Within r2SCAN+rVV10, tetragonal Ga₂SnTe (I4̄2d, No. 122) is found to have a BTE-calculated LTC along the a axis at room temperature using r2SCAN of 9.72 W/m-K, a lattice thermal conductivity along the b axis at room temperature (BTE, r2SCAN) of 9.72 W/m-K, a κL along c at room temperature (r2SCAN-BTE) of 8.45 W/m-K, a Λ at κ_cum/κL = 0.5 (r2SCAN phonon BTE, 300 K) of 144.6 nm, a κL (avg., isotopically pure, 300 K, r2SCAN-BTE) of 9.47 W/m-K and a four-phonon (4ph) share of scattering among the phonons responsible for heat transport at room temperature from the Peierls–Boltzmann equation in r2SCAN of 13.4 %.
Within r2SCAN meta-GGA, a (0001)-oriented surface of trigonal VFe₃Al₂ (P3̄m1, No. 164) is found to have a work function Φ of 4.13 eV.
Within r2SCAN meta-GGA, hexagonal Nb₂PdAl₃ (P6₃/mmc, No. 194) is found to have a ρph(300 K) along the best-conducting direction (r2SCAN) of 8.50 uOhm cm.
Sr3CaTi4O12 (C2) was studied in r2SCAN meta-GGA, where its calculated band gap equals 2.52 eV.
orthorhombic La₂Pd₂Al (Immm, No. 71) was studied in r2SCAN meta-GGA, where its mass density equals 7.39 g cm⁻³, its energy relative to competing phases equals 21 meV atom⁻¹, its atomization energy per atom equals 4.75 eV atom⁻¹ and its density of states at the Fermi level equals 0.70 per eV per atom.
Within r2SCAN meta-GGA, monoclinic Sc₅HfN₆ (C2/m, No. 12) is found to have a compression modulus of 225 GPa.
zinc-blende indium antimonide was studied in HSE06+D3, where its V/N equals 33.4 Å^3/atom. Experiment gives it a volume of 33.85 Å³/atom (diffraction).
Within r2SCAN meta-GGA, hexagonal Pd₅AuSn₃ (P6₃/mcm, No. 193) is found to have a net spin moment of 0.00 μ_B/atom.
A (202̄5)-oriented surface of rhombohedral MoB₃ (molybdenum triboride) (R3̄m, No. 166) was studied in r2SCAN meta-GGA, where its surface energy equals 3.11 J/m².
tetragonal Ag₂GaAlTe₄ (I4̄, No. 82) was studied in r2SCAN meta-GGA, where its r2SCAN Boltzmann-transport lattice thermal conductivity κl along the best-conducting direction at room temperature equals 1.69 W/m-K.
A (321)-oriented surface of A15 Nb₃Ga was studied in r2SCAN meta-GGA, where its surface energy equals 2.16 J/m².
tetragonal Ti₄ZnIn₃ (P4/mmm, No. 123) was studied in r2SCAN meta-GGA, where its net spin moment equals 0.00 μ_B/atom.
Within r2SCAN meta-GGA, rhombohedral Au₅Sn₄Sb (R3̄m, No. 166) is found to have an enthalpy of formation of -0.08 eV atom⁻¹.
Within HSE06 hybrid DFT, monoclinic PbLu₂Te₄ (P2/m, No. 10) is found to have a calculated band gap of 1.68 eV.
monoclinic LaV₃O₉ (P2₁/m, No. 11) was studied in DD-r2SCANH with spin-orbit coupling, where its DD-r2SCANH minimum direct gap minus fundamental gap equals 0.00 eV.
hexagonal Ti₄AsN₃ (P6₃/mmc, No. 194) was studied in r2SCAN meta-GGA, where its net spin moment equals 0.00 μ_B/atom.